[HSE06+D3] Sn2Sb2Te2S3 in P-3m1: crystallographic density Dx = 5.96 g/cm³, energy relative to competing phases = 46 meV per atom
[evGW0 from r2SCAN] InGaSe3 in P61: smallest direct gap from eigenvalue self-consistent GW0 = 2.72 eV
[DFT (r2SCAN)] MnNiZn in Cmcm (remark: the magnetic order is undecided): maximum on-site magnetic moment = 3.60 μB, net magnetization = 1.25 T, abs(P(EF)) = 16 %
[r2SCAN+rVV10] In2BiAs2 in P-6m2: bulk modulus K = 56 GPa
[DFT (r2SCAN)] Hf4CN3 in Pm-3m: bulk modulus K = 275 GPa
[DFT (r2SCAN)] Ba3TiO5 in Amm2: hydrostatic piezoelectric coefficient dh = 23.3 pC/N, minimum principal strain per unit electric field along the polar axis = -13.3 pC/N, largest shear piezoelectric strain constant = 101.6 pC/N, maximum thickness-shear electromechanical coupling coefficient k² = 29.9 %
[DFT (r2SCAN)] thortveitite (Sc2Si2O7) in C2/m, temperature: 300: κL along the highest-κ direction at 300 K (r2SCAN, BTE) = 10.95 W/m·K, lattice contribution to the thermal conductivity at 300 K (directional average, single isotope per element, r2SCAN + BTE) = 10.01 W/m·K, τ_4ph⁻¹/τ_tot⁻¹ for heat-carrying modes (r2SCAN-BTE, T = 300 K) = 14.2 %, MFP below which phonons contribute 50% of κ_lat at 300 K (r²SCAN, BTE) = 45.1 nm, lattice thermal conductivity along the a axis at 300 K from the Boltzmann transport equation with r2SCAN = 10.01 W/m·K, κ_lat,b (300 K, BTE, r2SCAN) = 9.12 W/m·K; vs experimental value: thermal conductivity 9.3 W/(m K) (polycrystal, 295 K, steady-state thermoreflectance)
[hybrid DFT (HSE06)] Bi2TiO5 in Cmc21, carriers: electrons: smallest principal electron effective mass (HSE06) = 0.49 m_0, HSE06 conduction-band effective mass in the heavy-mass direction = 0.78 m_0, assured electron density-of-states effective mass (HSE06) = 0.53 m_0, electron Fermi-surface complexity factor calculated with the HSE06 hybrid functional = 0.9, assured Fermi surface complexity factor for electrons from HSE06 = 0.9, smallest HSE06 direct gap between the first and second conduction bands near the band edge = 0.63 eV
[DFT (r2SCAN)] Ca3GeN3 in R-3: formation enthalpy = -0.99 eV per atom
[DFT (r2SCAN)] ZnSnTeO6 in P42nm, temperature: 300: κL along the highest-κ direction at 300 K (r2SCAN, BTE) = 14.69 W/m·K, lattice contribution to the thermal conductivity at 300 K (directional average, single isotope per element, r2SCAN + BTE) = 14.66 W/m·K, τ_4ph⁻¹/τ_tot⁻¹ for heat-carrying modes (r2SCAN-BTE, T = 300 K) = 6.0 %, MFP below which phonons contribute 50% of κ_lat at 300 K (r²SCAN, BTE) = 59.1 nm, lattice thermal conductivity along the a axis at 300 K from the Boltzmann transport equation with r2SCAN = 14.07 W/m·K, κ_lat,b (300 K, BTE, r2SCAN) = 14.07 W/m·K
[PBEsol, for the best-conducting or the mean polarisation] Mg4Ti2O3N3 in P-3m1, wavelength: 555, thickness: 200 (remark: above a zero of ε1 at 1.05 eV that is too damped to count): energy of the first plasmon for the polarisation of highest conductivity or averaged over polarisations = 17.21 eV
[hybrid DFT (HSE06)] Ag3CuSi2Te6 in P-1: computed bandgap energy = 1.33 eV